Relaxed structures from a DFT study of Ag on Ti's site in Pb2ZrTiO6 (R3m)

They can include metastable forms and reference structures, such as a clean host or a free molecule. Learned potentials proposed many of the starting structures, and made any amorphous part.

A periodic cell (AgO36Pb12Ti5Zr6, charge -3), relaxed in r2SCAN:
60
Lattice="5.7339 -6.621 -4.7477 -2.867 8.2762 -4.7477 5.7339 6.621 4.7477" pbc="T T T"
Pb 2.858 1.646 -9.404
O 4.466 2.143 -7.794
Ag 3.301 1.875 -5.653
O 4.366 0.114 -5.352
O 2.447 3.746 -5.373
O 7.053 5.624 -5.331
O 4.211 5.918 -5.319
O 6.105 -1.824 -5.165
O 1.333 6.023 -5.113
Pb 2.926 -1.645 -4.897
Pb 0.209 3.231 -4.925
Pb 5.893 3.328 -4.833
Zr 5.79 -0.037 -3.88
Zr 8.699 4.887 -3.901
Zr 2.895 5.037 -3.838
O 8.341 6.581 -2.964
O 7.2 9.126 -3.032
O 1.625 9.225 -2.952
O 1.637 -0.752 -2.899
O 7.431 -0.735 -2.9
O 5.561 1.685 -2.859
O 7.156 3.903 -2.903
O 4.43 4.129 -2.925
O 4.38 -1.106 -2.849
O 1.433 3.948 -2.836
O 2.736 6.774 -2.802
O -1.309 4.254 -2.698
O 4.317 8.978 -2.711
Pb 5.587 -3.357 -2.573
Pb 8.69 1.619 -2.466
Pb 2.918 1.7 -2.487
Pb -0.086 6.674 -2.53
Pb 6.086 6.893 -2.509
Ti 8.565 -1.658 -1.501
Ti 2.877 -1.637 -1.51
Ti 0.036 3.311 -1.486
Ti 5.739 3.382 -1.54
Ti 2.894 8.234 -1.497
O 3.108 0.115 -0.718
O 8.661 0.007 -0.586
O 1.373 2.289 -0.585
O 7.056 2.419 -0.551
O 4.236 2.653 -0.616
O 5.831 4.978 -0.578
O 1.254 7.629 -0.605
O 2.823 9.942 -0.586
O 9.963 2.653 -0.501
O 6.773 7.652 -0.503
O 4.25 12.549 -0.537
O 4.004 7.344 -0.332
Pb 5.591 -0.052 -0.127
Pb 2.89 4.976 -0.083
Zr 2.884 1.691 0.803
Zr 8.495 1.697 0.852
Zr 5.731 6.607 0.916
O 2.71 3.385 1.878
O 4.318 5.526 1.928
O 8.591 3.353 2.033
O 5.511 8.332 1.963
Pb 5.63 3.309 2.303

A periodic cell (AgO36Pb12Ti5Zr6, charge -1), relaxed in r2SCAN with forces of up to 0.20 eV/Å left:
60
Lattice="5.7339 -6.621 -4.7477 -2.867 8.2762 -4.7477 5.7339 6.621 4.7477" pbc="T T T"
O 1.676 2.665 -7.652
Ag 2.862 1.664 -6.331
O 5.866 -1.704 -5.273
O 4.187 0.586 -5.262
O 3.116 3.365 -5.275
O 1.366 5.686 -5.299
O 7.054 5.661 -5.26
O 4.21 5.931 -5.287
Pb 2.939 -1.644 -4.848
Pb 5.652 3.346 -4.829
Zr 5.753 -0.003 -3.902
Zr 8.582 4.941 -3.877
Zr 2.829 4.965 -3.865
O -1.161 8.69 -3.189
O 4.303 -1.096 -2.927
O 7.299 -0.758 -2.875
O 5.518 1.727 -2.867
O 1.398 3.911 -2.857
O 4.436 4.221 -2.879
O 2.697 6.736 -2.87
O 1.716 9.269 -2.916
O 1.579 -0.753 -2.831
O 7.147 3.926 -2.833
O 8.359 6.672 -2.82
O 4.394 8.87 -2.774
Pb 5.792 -3.267 -2.48
Pb 2.97 1.668 -2.532
Pb 8.659 1.665 -2.456
Pb -0.092 6.63 -2.527
Pb 5.709 6.66 -2.402
Ti 2.905 -1.651 -1.511
Ti 8.625 -1.663 -1.482
Ti 0.011 3.306 -1.495
Ti 5.762 3.335 -1.507
Ti 2.818 8.246 -1.493
O 3.164 0.031 -0.707
O 8.686 0.005 -0.554
O 1.319 2.321 -0.555
O 4.202 2.634 -0.646
O 1.267 7.616 -0.609
O 7.031 2.362 -0.476
O 9.916 2.649 -0.523
O 5.787 4.935 -0.521
O 6.635 7.625 -0.497
O 3.033 9.942 -0.548
O 4.246 12.614 -0.482
O 3.988 7.244 -0.443
Pb 0.136 0.031 -0.104
Pb 5.799 -0.031 -0.087
Pb 2.882 5 -0.076
Pb 5.731 9.83 -0.092
Zr 2.979 1.705 0.811
Zr 8.607 1.66 0.868
Zr 5.719 6.585 0.932
O 2.648 3.358 1.931
O 8.376 3.373 1.935
O 4.215 5.547 1.909
O 4.392 10.848 1.94
O 5.418 8.344 1.951
Pb 5.821 3.287 2.301

A periodic cell (AgO36Pb12Ti5Zr6, charge -1, atomic moments summing to 1.9 μB), relaxed in r2SCAN with forces of up to 0.13 eV/Å left:
60
Lattice="5.7339 -6.621 -4.7477 -2.867 8.2762 -4.7477 5.7339 6.621 4.7477" pbc="T T T"
O 4.426 2.168 -7.712
O 1.622 2.719 -7.721
Ag 2.854 1.65 -6.333
O 5.929 -1.719 -5.26
O 4.27 0.47 -5.273
O 3.137 3.46 -5.262
O 7.048 5.608 -5.319
O 1.337 5.689 -5.268
O 4.23 5.993 -5.254
Pb 2.93 -1.595 -4.839
Pb 5.637 3.324 -4.836
Zr 5.754 -0.01 -3.856
Zr 8.587 4.9 -3.91
Zr 2.841 4.971 -3.849
O 8.281 6.65 -2.961
O 4.307 -1.066 -2.862
O 1.596 -0.719 -2.854
O 7.35 -0.748 -2.852
O 5.493 1.733 -2.865
O 4.466 4.253 -2.86
O 1.636 9.231 -2.877
O 1.425 3.906 -2.846
O 7.162 3.894 -2.846
O -1.294 4.263 -2.834
O 2.691 6.742 -2.85
O 4.344 8.883 -2.845
Pb 5.751 -3.324 -2.456
Pb 2.916 1.639 -2.482
Pb 8.661 1.653 -2.474
Pb -0.071 6.608 -2.461
Pb 5.733 6.655 -2.463
Ti 2.873 -1.671 -1.499
Ti 8.595 -1.656 -1.488
Ti 0.011 3.306 -1.484
Ti 5.748 3.335 -1.522
Ti 2.838 8.236 -1.495
O 3.051 0.014 -0.609
O 8.761 0.007 -0.567
O 4.194 2.632 -0.587
O 9.91 2.659 -0.578
O 3.047 9.916 -0.568
O 1.31 2.303 -0.55
O 7.024 2.338 -0.534
O 5.84 4.944 -0.542
O 4.125 7.286 -0.498
O 1.341 7.579 -0.55
O 6.869 7.624 -0.517
O 4.216 12.568 -0.538
Pb 5.76 -0.025 -0.061
Pb 2.881 4.975 -0.06
Pb 5.751 9.873 -0.08
Zr 2.918 1.667 0.833
Zr 8.563 1.699 0.845
Zr 5.732 6.594 0.891
O 2.643 3.372 1.899
O 8.381 3.407 1.918
O 4.288 5.552 1.895
O 5.464 8.362 1.894
Pb 5.748 3.304 2.292
Pb 5.743 6.613 4.664

A periodic cell (AgO36Pb12Ti5Zr6, charge +1), relaxed in r2SCAN with forces of up to 0.22 eV/Å left:
60
Lattice="5.7339 -6.621 -4.7477 -2.867 8.2762 -4.7477 5.7339 6.621 4.7477" pbc="T T T"
O 1.686 2.701 -7.641
O 4.41 2.235 -7.505
Ag 2.861 1.658 -6.362
O 5.828 -1.656 -5.263
O 4.16 0.559 -5.28
O 1.385 5.679 -5.291
O 7.125 5.705 -5.285
O 3.088 3.308 -5.247
O 4.278 5.907 -5.23
Pb 2.987 -1.631 -4.818
Pb 5.67 3.309 -4.824
Zr 8.591 4.918 -3.876
Zr 5.82 -0.012 -3.833
Zr 2.837 4.965 -3.841
O 4.324 -1.005 -2.852
O 5.517 1.749 -2.853
O 8.343 6.754 -2.905
O 1.628 9.197 -2.864
O 1.618 -0.754 -2.843
O 7.36 -0.745 -2.805
O 1.393 3.955 -2.823
O 7.134 3.975 -2.806
O 4.418 4.202 -2.825
O 2.707 6.712 -2.841
O 4.341 8.887 -2.801
Pb 5.641 -3.279 -2.481
Pb 2.981 1.641 -2.475
Pb 8.728 1.666 -2.45
Pb 0.005 6.604 -2.451
Pb 5.657 6.613 -2.48
Ti 2.842 -1.667 -1.482
Ti 8.572 -1.679 -1.471
Ti 0.04 3.313 -1.47
Ti 5.769 3.332 -1.512
Ti 2.856 8.279 -1.476
O 1.338 7.583 -0.551
O 6.998 7.646 -0.576
O 3.05 -0.001 -0.539
O 8.82 -0.001 -0.529
O 1.321 2.358 -0.483
O 7.055 2.357 -0.494
O 4.213 2.607 -0.527
O 9.974 2.589 -0.517
O 5.782 4.96 -0.536
O 4.189 7.33 -0.505
O 2.992 9.935 -0.521
O 4.254 12.537 -0.51
Pb 2.993 4.958 -0.055
Pb 5.727 9.93 -0.057
Pb 5.668 -0.019 -0.049
Zr 2.883 1.674 0.852
Zr 8.518 1.686 0.857
Zr 5.783 6.611 0.885
O 2.793 3.404 1.923
O 8.512 3.393 1.935
O 4.347 5.622 1.906
O 5.527 8.36 1.921
O 4.402 10.832 1.937
Pb 5.66 3.337 2.296
Pb 5.634 6.617 4.554

A periodic cell (AgO36Pb12Ti5Zr6, charge -2, atomic moments summing to 1 μB), relaxed in r2SCAN with forces of up to 0.19 eV/Å left:
60
Lattice="5.7339 -6.621 -4.7477 -2.867 8.2762 -4.7477 5.7339 6.621 4.7477" pbc="T T T"
O 1.652 2.746 -7.732
Ag 2.854 1.665 -6.271
O 4.277 0.431 -5.272
O 3.169 3.499 -5.25
O 7.041 5.599 -5.309
O 1.352 5.703 -5.27
O 5.962 -1.748 -5.238
O 4.227 6.018 -5.245
Pb 2.94 -1.602 -4.854
Pb 5.627 3.341 -4.843
Zr 5.752 -0.011 -3.875
Zr 8.588 4.912 -3.897
Zr 2.838 4.975 -3.85
O -1.185 8.687 -3.153
O 4.318 -1.11 -2.901
O 1.605 -0.712 -2.851
O 7.357 -0.744 -2.866
O 5.492 1.722 -2.87
O 4.465 4.256 -2.86
O 8.255 6.638 -2.943
O 1.691 9.281 -2.903
O 1.422 3.905 -2.85
O 7.162 3.887 -2.847
O -1.313 4.266 -2.807
O 2.69 6.763 -2.848
O 4.388 8.87 -2.796
Pb 5.762 -3.331 -2.452
Pb 2.934 1.644 -2.505
Pb 8.654 1.666 -2.463
Pb -0.11 6.638 -2.492
Pb 5.773 6.673 -2.452
Ti 2.895 -1.66 -1.505
Ti 8.598 -1.655 -1.489
Ti 0.016 3.309 -1.483
Ti 5.75 3.346 -1.516
Ti 2.83 8.226 -1.486
O 3.157 0.035 -0.697
O 8.737 0.013 -0.561
O 1.324 2.294 -0.573
O 4.197 2.641 -0.632
O 9.903 2.685 -0.563
O 1.279 7.617 -0.587
O 3.061 9.923 -0.564
O 7.019 2.346 -0.516
O 5.821 4.934 -0.526
O 6.629 7.624 -0.516
O 4.238 12.597 -0.509
O 3.983 7.243 -0.415
Pb 5.785 -0.026 -0.075
Pb 2.874 4.988 -0.063
Pb 5.739 9.841 -0.089
Pb 0.053 -0.006 -0.032
Zr 2.95 1.684 0.812
Zr 8.584 1.691 0.859
Zr 5.711 6.585 0.925
O 2.615 3.344 1.928
O 8.368 3.397 1.932
O 4.259 5.506 1.907
O 5.425 8.357 1.92
Pb 5.765 3.289 2.301

A periodic cell (AgO36Pb12Ti5Zr6, atomic moments summing to 1 μB), relaxed in r2SCAN with forces of up to 0.15 eV/Å left:
60
Lattice="5.7339 -6.621 -4.7477 -2.867 8.2762 -4.7477 5.7339 6.621 4.7477" pbc="T T T"
O 4.455 2.142 -7.768
O 1.658 2.655 -7.64
Ag 2.857 1.647 -6.357
O 5.866 -1.686 -5.283
O 4.188 0.58 -5.283
O 3.126 3.343 -5.293
O 1.359 5.671 -5.29
O 7.067 5.656 -5.274
O 4.225 5.92 -5.285
Pb 2.93 -1.641 -4.833
Pb 5.665 3.328 -4.825
Zr 5.76 -0.008 -3.876
Zr 8.589 4.922 -3.886
Zr 2.843 4.96 -3.864
O 4.297 -1.058 -2.884
O 7.307 -0.764 -2.859
O 5.521 1.733 -2.86
O 1.415 3.913 -2.851
O 4.444 4.214 -2.866
O 2.704 6.714 -2.861
O 1.667 9.225 -2.884
O 1.576 -0.749 -2.838
O 7.159 3.923 -2.827
O -1.314 4.242 -2.819
O 8.342 6.678 -2.848
O 4.361 8.878 -2.815
Pb 5.788 -3.26 -2.475
Pb 2.952 1.658 -2.501
Pb 8.667 1.65 -2.46
Pb -0.047 6.596 -2.503
Pb 5.696 6.642 -2.445
Ti 2.893 -1.667 -1.5
Ti 8.625 -1.665 -1.479
Ti 0.015 3.302 -1.495
Ti 5.766 3.329 -1.51
Ti 2.836 8.252 -1.496
O 3.065 0.009 -0.614
O 8.715 -0.004 -0.551
O 4.209 2.619 -0.596
O 1.328 7.583 -0.57
O 1.316 2.321 -0.538
O 7.045 2.351 -0.491
O 9.934 2.626 -0.536
O 5.815 4.943 -0.531
O 4.113 7.278 -0.498
O 6.83 7.634 -0.52
O 3.035 9.932 -0.548
O 4.231 12.588 -0.503
Pb 0.11 0.019 -0.14
Pb 5.782 -0.03 -0.073
Pb 2.894 4.994 -0.065
Pb 5.736 9.864 -0.086
Zr 2.954 1.689 0.827
Zr 8.59 1.668 0.859
Zr 5.734 6.589 0.906
O 2.675 3.372 1.909
O 8.391 3.383 1.928
O 4.257 5.579 1.906
O 5.461 8.356 1.916
Pb 5.797 3.304 2.295

A periodic cell (AgO36Pb12Ti5Zr6, atomic moments summing to 1 μB), relaxed in r2SCAN with forces of up to 0.15 eV/Å left:
60
Lattice="5.7339 -6.621 -4.7477 -2.867 8.2762 -4.7477 5.7339 6.621 4.7477" pbc="T T T"
O 3.175 0.063 -7.792
O 4.127 2.656 -7.626
Ag 2.837 1.666 -6.37
O 5.534 -1.614 -5.313
O 4.392 1.005 -5.299
O 4.369 5.774 -5.269
O 7.232 5.939 -5.323
O 1.475 5.987 -5.277
O 2.836 3.493 -5.241
Pb 5.479 3.285 -4.861
Pb 2.878 -1.581 -4.829
Zr 5.753 0.013 -3.876
Zr 8.516 4.889 -3.923
Zr 2.806 5.027 -3.84
O 2.994 -3.185 -2.862
O 4.084 -0.683 -2.875
O 5.752 1.791 -2.872
O 3.041 6.79 -2.853
O 4.155 9.227 -2.881
O 7.129 -0.949 -2.821
O 4.274 4.033 -2.83
O 7 4.239 -2.78
O 1.23 4.267 -2.836
O 7.106 8.893 -2.838
O 1.434 8.973 -2.847
Pb 8.67 1.646 -2.462
Pb 2.933 1.675 -2.477
Pb -0.094 6.596 -2.506
Pb 5.648 6.658 -2.462
Pb 5.811 -3.273 -2.428
Ti 2.876 -1.641 -1.51
Ti 8.614 -1.638 -1.488
Ti 0.004 3.325 -1.496
Ti 5.745 3.355 -1.527
Ti 2.818 8.291 -1.51
O 2.648 0.022 -0.553
O 8.467 0.033 -0.557
O 4.32 2.382 -0.563
O 10.073 2.397 -0.575
O 4.356 7.591 -0.566
O 2.792 9.95 -0.582
O 4.382 12.28 -0.585
O 1.449 2.628 -0.541
O 7.162 2.577 -0.526
O 5.514 4.953 -0.512
O 7.239 7.205 -0.535
O 1.51 7.373 -0.515
Pb 5.806 0.065 -0.069
Pb 2.901 4.985 -0.068
Pb 5.664 9.975 -0.063
Zr 2.91 1.69 0.843
Zr 8.61 1.708 0.843
Zr 5.728 6.651 0.868
O 4.286 10.595 1.848
O 2.936 3.46 1.869
O 7.115 5.611 1.911
O 4.101 5.936 1.876
O 5.826 8.397 1.889
Pb 5.832 3.328 2.251
Pb 5.814 6.566 4.576

A periodic cell (AgO36Pb12Ti5Zr6, charge -3), relaxed in r2SCAN with forces of up to 0.11 eV/Å left:
60
Lattice="5.7339 -6.621 -4.7477 -2.867 8.2762 -4.7477 5.7339 6.621 4.7477" pbc="T T T"
Pb 2.889 1.648 -9.367
O 3.236 0.001 -7.728
O 4.123 2.769 -7.737
Ag 2.665 1.655 -5.694
O 5.665 -1.645 -5.309
O 4.831 1.038 -5.29
O 2.724 3.752 -5.334
O 4.401 5.837 -5.206
O 7.229 5.945 -5.249
O 1.456 6.114 -5.139
Pb 5.663 3.205 -4.833
Pb 0.069 3.393 -4.82
Zr 8.584 4.888 -3.869
Zr 5.745 -0.046 -3.831
Zr 2.88 5.047 -3.81
O 6.987 8.778 -2.967
O 0.253 1.724 -2.85
O 1.302 4.217 -2.867
O 4.107 9.305 -2.86
O 3.134 -3.249 -2.755
O 7.213 -1.002 -2.82
O 4.124 -0.68 -2.811
O 6.015 1.74 -2.834
O 4.287 3.898 -2.844
O 3.07 6.809 -2.785
O 1.382 8.908 -2.763
O 7.022 4.295 -2.72
Pb 5.827 -3.435 -2.516
Pb 8.521 1.556 -2.526
Pb -0.165 6.699 -2.484
Pb 5.842 6.708 -2.529
Pb 2.829 1.669 -2.429
Ti 2.905 -1.65 -1.467
Ti 8.609 -1.641 -1.473
Ti 0.013 3.315 -1.5
Ti 5.704 3.35 -1.474
Ti 2.91 8.249 -1.448
O 8.396 0.091 -0.616
O 4.41 2.212 -0.6
O 1.583 2.674 -0.608
O 7.065 6.666 -0.615
O 4.421 12.189 -0.58
O 2.642 0.01 -0.542
O 10.183 2.41 -0.488
O 7.227 2.713 -0.495
O 4.495 7.669 -0.55
O 2.701 9.934 -0.539
O 5.322 4.78 -0.387
O 1.768 7.316 -0.337
Pb 8.557 4.935 -0.092
Pb 2.822 4.978 -0.062
Pb 5.771 -0.002 -0.046
Zr 2.934 1.673 0.87
Zr 8.595 1.71 0.855
Zr 5.714 6.593 0.913
O 3.025 3.426 1.918
O 7.151 5.509 1.896
O 4.086 5.925 1.908
O 4.341 10.534 1.887
Pb 5.798 3.318 2.307

A periodic cell (AgO36Pb12Ti5Zr6, charge -3), relaxed in r2SCAN with forces of up to 0.12 eV/Å left:
60
Lattice="5.7339 -6.621 -4.7477 -2.867 8.2762 -4.7477 5.7339 6.621 4.7477" pbc="T T T"
Pb 2.876 1.703 -9.353
O 4.329 2.411 -7.687
Ag 2.39 1.907 -5.528
O 4.421 0.603 -5.258
O 3.319 3.712 -5.282
O 1.469 5.779 -5.289
O 7.178 5.792 -5.31
O 5.792 -1.768 -5.182
O 4.338 6 -5.181
Pb 3.008 -1.465 -4.896
Pb 5.547 3.296 -4.788
Zr 5.797 0.011 -3.856
Zr 8.505 4.882 -3.881
Zr 2.826 5.044 -3.776
O 8.733 6.63 -3.006
O 7.076 8.93 -2.963
O 5.63 1.777 -2.889
O 1.338 4.053 -2.853
O 4.211 9.143 -2.898
O 7.191 -0.962 -2.768
O 4.218 -0.843 -2.815
O 4.324 4.113 -2.754
O 2.906 6.81 -2.825
O 7.024 4.181 -2.719
O 1.539 9.119 -2.747
Pb 5.828 6.855 -2.562
Pb 8.822 1.607 -2.475
Pb -0.449 6.85 -2.539
Pb 5.861 -3.223 -2.394
Pb 2.97 1.583 -2.394
Ti 2.896 -1.66 -1.476
Ti 8.612 -1.612 -1.463
Ti 0.081 3.346 -1.478
Ti 5.729 3.355 -1.466
Ti 2.858 8.226 -1.485
O 8.582 0.068 -0.597
O 4.31 2.316 -0.604
O 7.113 2.45 -0.564
O 1.482 2.457 -0.576
O 10.074 2.455 -0.574
O 7.058 6.756 -0.643
O 4.395 7.479 -0.606
O 2.905 -0.045 -0.507
O 2.998 9.92 -0.537
O 4.376 12.314 -0.536
O 1.589 7.438 -0.388
O 5.442 4.722 -0.257
Pb 5.848 0.065 -0.057
Pb 2.912 4.982 -0.031
Pb 5.592 10.014 -0.018
Zr 8.612 1.777 0.82
Zr 2.951 1.683 0.894
Zr 5.751 6.559 0.909
O 5.639 8.363 1.843
O 2.853 3.432 1.91
O 8.591 3.416 1.942
O 4.079 5.872 1.88
O 4.345 10.721 1.942
O 7.226 5.737 1.988
Pb 5.883 3.257 2.312

A periodic cell (AgO36Pb12Ti5Zr6, charge -3), relaxed in r2SCAN with forces of up to 0.29 eV/Å left:
60
Lattice="5.7339 -6.621 -4.7477 -2.867 8.2762 -4.7477 5.7339 6.621 4.7477" pbc="T T T"
Pb 2.863 1.645 -9.407
O 4.501 2.115 -7.759
O 1.631 2.802 -7.763
Ag 2.857 1.649 -5.842
O 7.026 5.536 -5.353
O 4.393 0.171 -5.347
O 3.284 3.735 -5.34
O 1.341 5.722 -5.27
O 6.103 -1.815 -5.209
O 4.27 6.164 -5.168
Pb 2.917 -1.624 -4.885
Pb 5.642 3.345 -4.895
Zr 5.761 -0.04 -3.876
Zr 8.595 4.898 -3.908
Zr 2.852 5.006 -3.852
O 8.195 6.614 -3.017
O 4.303 -1.072 -2.88
O 1.606 -0.671 -2.863
O 7.417 -0.715 -2.867
O 5.482 1.704 -2.889
O 1.451 3.878 -2.889
O 7.172 3.875 -2.857
O 4.466 4.244 -2.86
O 1.661 9.3 -2.887
O -1.281 4.293 -2.801
O 2.677 6.793 -2.846
O 4.38 8.876 -2.808
Pb 5.705 -3.426 -2.519
Pb 2.897 1.602 -2.485
Pb 8.639 1.671 -2.477
Pb -0.126 6.666 -2.516
Pb 5.83 6.68 -2.515
Ti 2.881 -1.672 -1.51
Ti 8.575 -1.635 -1.488
Ti 0.032 3.311 -1.496
Ti 5.724 3.342 -1.54
Ti 2.827 8.211 -1.476
O 3.124 0.018 -0.64
O 8.815 0.044 -0.577
O 1.343 2.256 -0.59
O 7.031 2.338 -0.564
O 4.218 2.617 -0.606
O 9.918 2.74 -0.574
O 1.264 7.635 -0.59
O 6.549 7.633 -0.576
O 3.079 9.905 -0.565
O 5.826 4.928 -0.541
O 4.237 12.567 -0.525
O 3.94 7.235 -0.373
Pb 5.745 0 -0.073
Pb 2.876 4.947 -0.075
Pb 5.729 9.843 -0.111
Zr 2.899 1.665 0.828
Zr 8.556 1.697 0.846
Zr 5.694 6.586 0.913
O 2.591 3.356 1.913
O 8.38 3.419 1.92
O 4.303 5.47 1.907
O 5.431 8.36 1.897
Pb 5.704 3.292 2.298

A periodic cell (AgO78Pb26Ti12Zr13, charge -3), relaxed in r2SCAN:
130
Lattice="11.4679 -3.3105 4.7477 8.6009 1.6552 -9.4954 2.867 8.2762 9.4954" pbc="T T T"
Pb 8.62 1.651 -9.361
O 10.178 2.215 -7.731
Ag 9.034 1.844 -5.551
O 8.212 3.73 -5.367
O 15.652 0.792 -5.282
O 12.791 0.978 -5.326
O 6.782 1.018 -5.247
Pb 11.568 3.353 -4.796
Zr 11.488 -0.038 -3.853
Zr 17.118 0.067 -3.882
Zr 8.602 5.021 -3.821
O 18.683 -0.764 -3.025
O 13.122 -0.714 -2.871
O 11.348 1.733 -2.876
O 12.872 3.959 -2.893
O 10.166 4.164 -2.894
O 5.531 1.731 -2.79
O 17.179 1.763 -2.759
O 7.137 3.982 -2.831
O 15.774 -0.965 -2.747
Pb 14.277 1.623 -2.41
Pb 8.585 1.655 -2.402
Pb 11.478 6.687 -2.421
Ti 14.335 -1.668 -1.466
Ti 5.736 3.333 -1.507
Ti 11.457 3.291 -1.514
Ti 17.178 3.352 -1.473
O 3.025 0.047 -0.638
O 8.709 -0.005 -0.551
O 7.111 2.36 -0.562
O 12.83 2.394 -0.576
O 4.251 2.623 -0.551
O 9.966 2.58 -0.579
O 11.577 4.95 -0.608
O 9.943 7.335 -0.557
O 12.842 7.535 -0.559
O 14.363 0.013 -0.536
O 15.67 2.639 -0.544
O 18.557 2.729 -0.432
Pb 17.386 -0.093 -0.173
Pb 5.738 0.027 -0.044
Pb 11.5 -0.008 -0.031
Pb 14.392 4.904 -0.022
Pb 8.561 4.954 -0.013
Zr 8.597 1.649 0.894
Zr 14.374 1.622 0.902
Zr 2.896 1.728 0.855
Zr 11.49 6.527 0.876
Zr 17.166 6.654 0.897
O 4.484 0.907 1.833
O 18.753 5.852 1.848
O 11.273 8.259 1.786
O 11.322 -1.527 1.882
O 7.161 0.673 1.902
O 12.858 0.708 1.892
O 10.191 0.932 1.885
O 2.73 3.409 1.943
O 8.446 3.394 1.876
O 14.17 3.4 1.854
O 19.932 3.461 1.926
O 10.008 5.59 1.896
O 15.767 5.584 1.91
O 7.291 5.801 1.905
O 15.888 0.946 2
O 13.069 5.877 1.968
Pb 14.174 8.375 2.195
Pb 8.968 8.549 2.243
Pb 8.561 -1.659 2.314
Pb 14.394 -1.675 2.28
Pb 11.492 3.236 2.321
Pb 17.197 3.288 2.315
Pb 5.752 3.37 2.305
Ti 5.683 0.022 3.24
Ti 11.454 -0.01 3.264
Ti 8.605 5.018 3.26
Ti 14.368 4.961 3.283
Ti 20.064 4.972 3.277
O 12.992 8.376 4.119
O 12.825 -0.872 4.218
O 9.921 -0.673 4.16
O 17.387 1.631 4.243
O 5.77 1.69 4.161
O 11.548 1.669 4.19
O 15.71 3.873 4.155
O 9.953 4.004 4.186
O 4.225 4.068 4.206
O 7.115 4.211 4.191
O 12.852 4.216 4.203
O 18.545 4.246 4.193
O 8.704 6.586 4.239
O 20.062 6.651 4.166
O 14.684 6.401 4.377
Pb 14.347 1.707 4.712
Pb 8.613 1.768 4.69
Pb 11.464 6.63 4.666
Pb 17.185 6.595 4.717
Pb 5.724 6.677 4.702
Zr 5.733 3.341 5.624
Zr 11.468 3.331 5.642
Zr 17.221 3.323 5.657
Zr 8.577 8.273 5.652
O 15.746 2.328 6.632
O 9.975 2.388 6.624
O 7.293 2.535 6.598
O 13.034 2.54 6.645
O 17.001 5.082 6.638
O 7.108 7.223 6.63
O 4.438 7.517 6.597
O 10.195 7.54 6.635
O 5.577 5.047 6.668
O 11.327 5.056 6.668
O 12.915 7.244 6.685
Pb 11.334 -0.032 7
Pb 8.598 4.997 7.056
Pb 14.326 4.99 7.057
Ti 14.291 1.663 8.021
Ti 5.733 6.637 8.003
Ti 11.465 6.615 8.008
O 14.435 3.331 8.945
O 8.578 3.419 8.889
O 9.947 5.906 8.929
O 15.599 5.949 8.903
O 12.849 0.962 8.987
O 12.788 5.69 8.983
O 7.09 5.763 8.971
O 18.35 5.654 9.114
Pb 11.385 3.3 9.458
Zr 14.295 4.976 10.389
O 12.862 4 11.413
O 8.518 6.736 11.402
